Simulation summary

At the PBEsol level, hexagonal ordered Cd0.5Zn0.5S [P6_3mc, #186] (under biaxial strain of +1% in the (10-10) plane) (remark: doubtful) shows a one-third of the trace of the high-frequency dielectric tensor of 6.271 and a directionally averaged long-wavelength refractive index of 2.504.

At the PBE+D3(BJ) level, cubic Mg-Ag-Al compound MgAg2Al [Fm-3m, #225] shows a mean density of states in a window of roughly ±0.2 eV centred on EF of 0.208 states/eV per atom and an average Fermi velocity of 13.35 10⁵ m/s.

According to rev-vdW-DF2, tetragonal Sb2S2Te [I4_1md, #109] has a heat of formation of -0.11 eV atom⁻¹.

At the PBE+rVV10L level, Mo6PtNi [P4/mmm] shows a mean density of states in a window of roughly ±0.2 eV centred on EF of 0.847 states/eV per atom.

According to LDA, 1T-FeCl2 [P-3m1, #164] (-3% biaxial strain in (0001), no Poisson relaxation) has a net magnetic moment μ of 1.33 μB per atom. In experiments on unstrained FeCl2 (R-3m), the saturation moment per atom is 1.467 μB (single crystal, in a saturating field, 4.2 K, saturation magnetisation above the metamagnetic transition).

At the PBE level, rhombohedral Ba3AsPO8 [R3m, #160] (+1.5% axial strain in the [0001] direction) shows a hole conductivity effective mass (directional harmonic mean) of 2.852 m₀, a strain energy of 0.952 meV per atom and a uniaxial stress (tension positive) of 1.442 GPa.

At the PBE level, NiCu2Al [F-43m] shows a bulk elastic modulus of 148 GPa.

According to PBE, tetragonal silver mercury oxide Ag2HgO2 [I4/mmm, #139] has a mean density of states in a window of roughly ±0.2 eV centred on EF of 0.279 states/eV per atom.

At the r2SCAN level, rhombohedral Sb (-2.25% [1-100] uniaxial strain, lateral dimensions fixed) (remark: doubtful) shows a mean density of states in a window of roughly ±0.2 eV centred on EF of 0.082 states/eV per atom.

At the r2SCAN level, tetragonal Lu-Cu-Al compound LuCu4Al8 [I4/mmm, #139] shows an atomic volume of 14.8 A^3/atom.

At the PBEsol level, cubic Laves phase NbCo2 shows a mean density of states in a window of roughly ±0.2 eV centred on EF of 1.651 states/eV per atom and a maximum spin magnetic moment on a single atom of 0.013 μ_B.

According to LDA, tetragonal ordered Mg0.5Zn0.5O [P-4m2, #115] (under biaxial strain of +1.2% in the (100) plane) (remark: doubtful) has a wavenumber of the lowest-lying optical phonon at the Brillouin zone centre (negative if imaginary) of 189.5 cm-1.

At the PET-OMAD-S (machine-learned potential) level, tetragonal SiWS5 [I4mm, #107] shows an atomic volume of 28.8 A^3/atom.

At the PBEsol level, trigonal ordered Cd0.375Mg0.625S [P3m1, #156] shows a density ρ of 3.175 g/cc, an average distance from each atom to its closest neighbor of 2.463 Å, a unit cell dimension a of 4.051 Å, a unit-cell parameter c of 26.32 Å and an average distance from the Mg site to its 4 nearest neighbors of 2.456 Å.

According to PBE, rhombohedral ordered Sn0.5Ge0.2Si0.3 [R3m, #160] has a heat of formation of 0.12 eV atom⁻¹.

According to PBE+D3(BJ), rhombohedral platinum nickel telluride PtNiTe2 [R3m, #160] has a mean density of states in a window of roughly ±0.2 eV centred on EF of 0.516 states/eV per atom and an average Fermi velocity of 7.048 10⁵ m/s.

At the LDA level, orthorhombic NbSnSi4Ge6 [C222, #21] shows an atomic volume of 22.7 A^3/atom.

At the r2SCAN level, gamma-Si3N4 [Fd-3m] (+1.5% biaxial strain in the (001) plane) (remark: doubtful) shows a hole conductivity effective mass (directional harmonic mean) of 0.764 m₀.

According to PBE, cubic Nb-Mo compound NbMo [Pm-3m, #221] has a bulk elastic modulus of 219 GPa.

According to PBE, NaLaTi2O6 [P4/mmm] (at 12 GPa) has a unit cell dimension a of 3.813 Å, a unit-cell parameter c of 7.728 Å, a density ρ of 5.227 g/cc, an average distance from each atom to its closest neighbor of 2.056 Å and an average distance from the Ti site to its 6 nearest neighbors of 1.922 Å.

According to LDA, wurtzite MgTe [P63mc] (+3% uniaxial strain along [1-100], other dimensions held) has a hole conductivity effective mass (directional harmonic mean) of 0.422 m₀ and a uniaxial stress (tension positive) of 1.622 GPa.

According to PBEsol, ZrTiS2Se2 [P-3m1] (remark: doubtful: it includes the strain energy of another functional's geometry) has a heat of formation of -1.31 eV atom⁻¹.

At the PBE+U level, tetragonal copper cadmium tin oxide Cu2CdSnO4 [P4mm, #99] shows a mean density of states in a window of roughly ±0.2 eV centred on EF of 0.180 states/eV per atom and a spin polarization P close to the Fermi level of -38.31 %.

At the PBE+U level, orthorhombic KFeSiO4 [Pna2_1, #33] shows a net magnetic moment μ of 0.00 μB per atom.